DFT results

compound  symmetry  system  theory  remark  result  experiment
δ′-NbN  P63/mmc  -  PBEsol  -  lattice constant a 2.957 Å; lattice constant c 5.506 Å; ρ 8.515 g/cm3; mean distance to the closest neighbouring atom 2.193 Å; shortest bond length from N to its first coordination sphere 2.193 Å; longest N–X distance (X = first-shell neighbor) 2.193 Å  a = 2.968, c = 5.548 Å (hexagonal); NbN (fcc, Fm-3m): density 8.4 g/cm³ (298 K)
BaCaHf2O6  P4/mmm  at 6 GPa  PBE  -  lattice constant a 5.817 Å; lattice constant c 4.108 Å; ρ 7.529 g/cm3; mean distance to the closest neighbouring atom 2.223 Å; shortest bond length from O to its first coordination sphere 2.054 Å; longest O–X distance (X = first-shell neighbor) 2.057 Å  -
TaMo  R-3m  -  r2SCAN  -  lattice constant a 9.164 Å; lattice constant c 5.516 Å; ρ 13.75 g/cm3; mean distance to the closest neighbouring atom 2.758 Å; shortest bond length from Ta to its first coordination sphere 2.758 Å; longest Ta–X distance (X = first-shell neighbor) 2.801 Å  -
In8P7As  Fmm2  -  PBEsol  -  lattice constant a 8.354 Å; length of lattice vector b 16.70 Å; lattice constant c 11.81 Å; ρ 4.877 g/cm3; mean distance to the closest neighbouring atom 2.550 Å; shortest bond length from In to its first coordination sphere 2.544 Å  -
Cu2In5  I4/mmm  at 2 GPa  PBE  -  lattice constant a 3.258 Å; lattice constant c 27.92 Å; ρ 7.856 g/cm3; mean distance to the closest neighbouring atom 2.957 Å; shortest bond length from In to its first coordination sphere 2.827 Å; longest In–X distance (X = first-shell neighbor) 3.380 Å  -
HoSmCo4P4  P4/mmm  -  PBE  -  lattice constant a 3.851 Å; lattice constant c 9.464 Å  -
Ba3SrH6N2Se12  P-6  -  r2SCAN  -  lattice constant a 8.554 Å; lattice constant c 9.091 Å; ρ 4.270 g/cm3; mean distance to the closest neighbouring atom 1.907 Å; shortest bond length from Ba to its first coordination sphere 3.361 Å; longest Ba–X distance (X = first-shell neighbor) 3.798 Å  -
GeSiC2  R3m  -  PBE  -  lattice constant a 3.172 Å; lattice constant c 16.26 Å; ρ 4.384 g/cm3; mean distance to the closest neighbouring atom 1.777 Å  -
HfTaN2  P-6m2  -  LDA  -  lattice constant a 2.999 Å; lattice constant c 5.480 Å; ρ 15.07 g/cm3; mean distance to the closest neighbouring atom 2.195 Å  -
rock-salt PbSe  Fm-3m  at 1.5 GPa  PBEsol  -  lattice constant a 6.050 Å; ρ 8.586 g/cm3; mean distance to the closest neighbouring atom 3.025 Å; shortest bond length from Pb to its first coordination sphere 3.025 Å; longest Pb–X distance (X = first-shell neighbor) 3.025 Å; volume change -2.606 %  PbSe (Fm-3m) at ambient pressure: a = 6.14 Å (powder, X-ray diffraction); PbSe (clausthalite, Fm-3m) at ambient pressure: density 8.269 g/cm³ (X-ray)
Cd2SSe  I2_12_12_1  -  r2SCAN  -  lattice constant a 6.011 Å; length of lattice vector b 6.011 Å; lattice constant c 24.02 Å; ρ 5.141 g/cm3; mean distance to the closest neighbouring atom 2.576 Å; shortest bond length from S to its first coordination sphere 2.551 Å  -
GaBAsSb  R3m  -  LDA  -  lattice constant a 3.269 Å; lattice constant c 24.78 Å; ρ 6.023 g/cm3; mean distance to the closest neighbouring atom 2.233 Å  -
Mo4GaSe8  F-43m  +1% biaxial strain in the (111) plane  PBEsol  doubtful: the cells may differ in a second way, such as a distortion that only some of them made, so their differences needn't come from the stated change  lattice constant a 10.14 Å; ρ 6.915 g/cm3; mean distance to the closest neighbouring atom 2.440 Å; shortest bond length from Ga to its first coordination sphere 2.414 Å; longest Ga–X distance (X = first-shell neighbor) 2.419 Å; strain perpendicular to the (111) plane -1.383 %  unstrained Mo4GaSe8 (F-43m): a = 10.161 Å (100 K, diffraction)
NbReS2Se2  P-6m2  -  r2SCAN+D3(BJ)  -  lattice constant a 3.341 Å; lattice constant c 12.08 Å; ρ 7.125 g/cm3; mean distance to the closest neighbouring atom 2.489 Å  -
B2 ZrRu  Pm-3m  -  PBE  -  lattice constant a 3.265 Å; ρ 9.172 g/cm3; mean distance to the closest neighbouring atom 2.828 Å; shortest bond length from Zr to its first coordination sphere 2.828 Å; longest Zr–X distance (X = first-shell neighbor) 2.828 Å  a = 3.25 Å (CsCl type)
FeBr3  R-3  (0001)-plane biaxial strain: +2.4%  rVV10  -  lattice constant a 6.636 Å; lattice constant c 17.63 Å; ρ 4.379 g/cm3; mean distance to the closest neighbouring atom 2.480 Å; shortest bond length from Fe to its first coordination sphere 2.480 Å; longest Fe–X distance (X = first-shell neighbor) 2.701 Å  unstrained FeBr3 (hexagonal, R-3): density 4.5 g/cm³; unstrained FeBr3 (α-TiCl3 type, R-3): a = 6.42, c = 18.4 Å (X-ray diffraction)